HSE06@PBE gives the (110) surface of fluorite CdF2 in Fm-3m (5.8 Å film) a computed direct band gap of 4.941 eV. As measured, bulk CdF2 (Fm-3m) has a smallest direct gap of 8.4 eV.
HSE06@PBE predicts that the (010) facet of monoclinic SnSiO₄ in Pc, No. 7 (10.7 Å film) has a computed direct band gap of 4.690 eV.
PBE+D3 predicts that the (100) facet of tetragonal GaAl₄As₅ in I4̄, No. 82 (9.0 Å film) has a computed direct band gap of 0.564 eV.
r²SCAN predicts that the (100) facet of orthorhombic Si₃C₂Ge in Imm2, No. 44 (6.5 Å film) has a computed direct band gap of 0.736 eV.
PBEsol predicts that the (112̄0) facet of rhombohedral Cd₂SeTe in R3m, No. 160 (6.7 Å film) has a computed direct band gap of 1.427 eV.
PBEsol predicts that the (100) facet of monoclinic ZrSe₂ in P2₁/c, No. 14 (12.8 Å film) has a computed direct band gap of 0.316 eV. When bulk ZrSe2 (P-3m1) is measured, the smallest direct gap is 1.61 eV.
HSE06@PBE predicts that the (112̄0) facet of wurtzite GaP (15.3 Å film) has a computed direct band gap of 2.403 eV. In experiments on GaP (P63mc), the band gap is 2.19 eV (nanostructure, film, 10 K, photoluminescence excitation).
PBEsol predicts that the (11-20) surface of GaAlAsSb in R3m (12.6 Å film) has a computed direct band gap of 0.614 eV.
HSE06@PBE gives a (0001) thin film of CaMg₂Sb₂ (about 8 Å thick, with Pb for the outermost Mg) (remark: doubtful: the gap is so narrow that the bands may be crossed or inverted) a computed direct band gap of 0.235 eV.
HSE06@PBE gives an ultrathin sheet of rhombohedral PbBrI in R3m, No. 160 (1 layer) a computed direct band gap of 3.854 eV.
PBE0@PBE predicts that the (112̄0) facet of trigonal LiGaS₂ in P3m1, No. 156 (15.2 Å film) has a computed direct band gap of 3.210 eV. In experiments on bulk LiGaS2 (Pna21), the band gap is 4.15 eV.
HSE06@PBE gives an ultrathin sheet of rhombohedral BiInSe₂Te in R3m, No. 160 (1 layer) a computed direct band gap of 1.676 eV.
PBE gives trigonal GaAlN₂ in P3m1, No. 156 a computed direct band gap of 2.688 eV.
PBE gives the (100) facet of tetragonal AgInSe₂ in P4/nmm, No. 129 (7.8 Å film) (remark: doubtful: the gap is so narrow that the bands may be crossed or inverted) a computed direct band gap of 0.515 eV. In the lab, bulk AgInSe2 (chalcopyrite, I-42d) shows a band gap of 1.2 eV (direct).
HSE06@PBE predicts that the (010) facet of orthorhombic InGa₂P₃ in Imm2, No. 44 (5.9 Å film) has a computed direct band gap of 1.535 eV.
HSE06@PBE predicts that monoclinic MgZnO₂ in Cm, No. 8 has a computed direct band gap of 3.717 eV. Measurements on MgZnO2 (alloy, P63mc) find a band gap of 4.5 eV (film).
GLLB-SC gives SiGe in R-3m a computed direct band gap of 1.200 eV.
HSE06 gives the (112̄0) facet of trigonal MgCd₂ZnS₄ in P3m1, No. 156 (10.0 Å film) a computed direct band gap of 3.204 eV.
PBE0@PBE gives a sheet of GaAlO3 in R3m (1 layer) a computed direct band gap of 4.604 eV. Measurements on GaAlO3 (alloy, R-3c) find a band gap of 6.45 eV (film, XPS energy-loss onset).
vdW-DF-cx predicts that BN in P-6m2 has a computed direct band gap of 4.383 eV. Measurements on BN (hexagonal (h-BN), P63/mmc) find a smallest direct gap of 6.4 eV (film, 300 K, photocurrent spectroscopy).
LDA gives the (010) facet of monoclinic In₂Al₂PAs₃ in Cm, No. 8 (4.1 Å film) a computed direct band gap of 1.941 eV.
HSE06@PBE predicts that the (010) surface of Na2LiN3O6 in Imm2 (15.4 Å film) has a computed direct band gap of 4.294 eV.
GLLB-SC gives the (10-10) surface of 2H-SiC in P63mc (16.0 Å film, hydrogen-capped) a computed direct band gap of 4.575 eV. In experiments on bulk SiC (3C, F-43m), the smallest direct gap is 6.0 eV (298 K).
PBEsol gives the (010) facet of monoclinic GeSiN₂O in Cc, No. 9 (8.5 Å film) a computed direct band gap of 2.259 eV.